First-principles data

orthorhombic HfGeF$_{8}$ (Cccm, #66)
functional: HSE
theoretical E$_{g}$^dir: 8.55 eV

rhombohedral HfTaC (R$\bar{3}$m, #166)
functional: rev-vdW-DF2
net magnetic moment μ: 0.00 μB/atom

cubic potassium orthovanadate (K$_{3}$VO$_{4}$) (P2$_{1}$3, #198)
functional: r²SCAN
atomic volume: 17.7 Å^3/atom
measured: K3VO4 (I-42m): volume 17.82 Å³/atom (diffraction)

monoclinic Tl$_{2}$Sn$_{2}$S$_{3}$ (C2/c, #15)
functional: HSE
theoretical E$_{g}$^dir: 1.37 eV